DFT results

silver aluminum diselenide (P3m1) by HSE06 -> computed smallest direct gap 2.010 eV [measured: AgAlSe2 (I-42d): band gap = 2.55 eV]
Ba2LuSbO6 (R-3m), at the lattice parameters of Ba2LuBiO6 by TASK -> computed smallest direct gap 4.681 eV
YSc2AlN4 (R-3m), ε_biax = -1.6% in the (10-10) plane by r2SCAN+D3(BJ)-ATM -> computed smallest direct gap 1.571 eV
monocalcium aluminate (P21/m), ε_biax = -1.6% in the (001) plane by HSE06 -> computed smallest direct gap 6.906 eV, energy relative to the unstrained cell 7.012 meV/atom, mean in-plane stress, positive in tension -6.977 GPa